First-principles data

Crystal & Symmetry & Case & Functional & Remark & Result & experiment \\
\hline
C15 ZrMo2 & #227 & - & DFT (PBEsol) & - & N(E) within ~0.2 eV of E_F 0.556 states/eV per atom; arithmetic mean of the Voigt and Reuss shear moduli 59.92 GPa; E_VRH 163.6 GPa; C11 271.1 GPa; C12 168.6 GPa; C44 66.50 GPa & shear modulus 66.1 GPa (longitudinal and transverse sound velocities) \\
fcc calcium metal & #225 & [001], [110] shear strain component = +4.5% & DFT (PBEsol) & - & room-temperature resistivity 9.3 μΩ cm & unstrained Ca (Fm-3m): resistivity 3.43 μΩ cm (293 K) \\
antifluorite dimagnesium germanide & - & at 4.5 GPa & DFT (PBEsol) & without LO-TO splitting & highest optical phonon frequency at Γ 279 cm^-1 & - \\
zinc-blende ZnO & - & -4.5% uniaxial strain parallel to [111] & PBEsol+D3(BJ) & - & elastic strain energy 9.804 meV per atom; stress along the uniaxial loading direction (positive for tension) -5.878 GPa & - \\